defect chalcopyrite CdIn2Te4 (space group I-4), +1.6% uniaxial strain along [001] | DFT-PBE | volume 37.5 Å³ per atom [expt.: unstrained CdIn2Te4 (I-4): volume 34.10 Å³/atom (diffraction)]
zinc nickel oxide ZnNiO$_{2}$ (space group R$\bar{3}$m, rhombohedral) | DFT-PBEsol | ρ$_{calc}$ 6.946 g/cm3 | average nearest-neighbor distance ⟨d$_{NN}$⟩ 2.096 Å | a 2.984 Å | c 14.52 Å | average distance from the Zn site to its 6 nearest neighbors 2.124 Å
CuAu-ordered CuInSe$_{2}$, under 2 GPa | PET-MAD-S 1.6 (machine-learned potential) | volume 23.8 Å³ per atom [expt.: CuInSe2 (I-42d) at ambient pressure: volume 24.26 Å³/atom (diffraction)]
ordered W$_{0.5}$Mo$_{0.5}$SSe (space group P$\bar{6}$m2, hexagonal) | PET-OMAD-S+D3(BJ) (machine-learned potential) | ΔE$_{f}$ -0.85 eV atom⁻¹
ordered Ta$_{0.5}$Nb$_{0.5}$C (space group P$\bar{6}$m2, hexagonal), +1.5% (10$\bar{1}$0) biaxial strain | DFT (r2SCAN) (remark: doubtful: it includes the strain energy of another functional's geometry) | strain energy per atom 3.011 meV per atom
ordered Si$_{0.5}$Ge$_{0.5}$ (space group Imm2, orthorhombic), -1% (001) biaxial strain | DFT-PBEsol | largest Si–ligand distance in the first coordination shell 2.420 Å | lattice strain perpendicular to the (001) planes 0.733 %
ZnSiN$_{2}$ (space group P3m1, trigonal), +1.6% uniaxial strain parallel to [1$\bar{1}$00] | HSE06@PBE | computed band gap 2.12 eV
BP (space group P$\bar{6}$m2, hexagonal), initial structure: WC type | GFN1-xTB (tight binding) | near-Fermi-level density of states (DOS, window half-width ≈ 0.2 eV) 0.418 states/eV per atom | mean Fermi speed 10.34 10⁵ m/s | E − E$_{WZ}$ 1141 meV per atom
PbFCl-type CaHBr, +1% (001) biaxial strain | GW (G₀W₀@PBE) | computed minimum direct band gap 6.097 eV
T-phase AgNbO$_{3}$ | DFT-PBE | E − E(Pm$\bar{3}$m) -14.37 meV per atom
yttrium scandium aluminum nitride Y$_{2}$Sc$_{2}$Al$_{3}$N$_{7}$ (space group R$\bar{3}$m, rhombohedral) | DFT-PBEsol | computed band gap 0.28 eV
ordered InP$_{0.5}$Sb$_{0.5}$ (space group R3m, rhombohedral), +1.5% uniaxial strain parallel to [0001] | CHGNet 0.3.0 (machine-learned potential) | strain energy per atom 0.541 meV per atom | uniaxial stress (tension positive) 0.332 GPa